DFT results

* cubic TaW (space group Fd3̄m): r2SCAN meta-GGA average volume per atom 16.8 Å^3/atom
* orthorhombic MgSe (space group Cmcm): r²SCAN+rVV10 average volume per atom 22.1 Å^3/atom
* hexagonal Li₈O(O₂)₃ (space group P6̄m2): r2SCAN meta-GGA average volume per atom 8.0 Å^3/atom
* hexagonal CoAuO₂ (space group P6₃/mmc): r²SCAN+U average volume per atom 11.0 Å^3/atom
* orthorhombic InF₃ (space group Pnma): r2SCAN meta-GGA average volume per atom 11.4 Å^3/atom [observed: InF3 (R-3c): volume = 15.19 Å³/atom (diffraction)]
* rhombohedral Mg₈Se₂S₁₃ (space group R3): HSE06 hybrid DFT average volume per atom 19.8 Å^3/atom
* tetragonal PdPtS₂ (space group P4₂/m): HSE06 hybrid DFT average volume per atom 17.1 Å^3/atom
* triclinic Y₂W₃O₁₂ (space group P1̄): r2SCAN meta-GGA average volume per atom 13.5 Å^3/atom
* monoclinic InSb₂S₄Cl (space group C2/m): r²SCAN+rVV10 average volume per atom 30.8 Å^3/atom
* cubic CaIn₃F₈ (space group Pm3̄m): r²SCAN+rVV10 average volume per atom 14.1 Å^3/atom
* tetragonal Ta₂Si (space group I4/mcm): DFT (PBEsol) average volume per atom 15.8 Å^3/atom
* ZnBeTe2 (space group I-42d): r2SCAN meta-GGA average volume per atom 25.4 Å^3/atom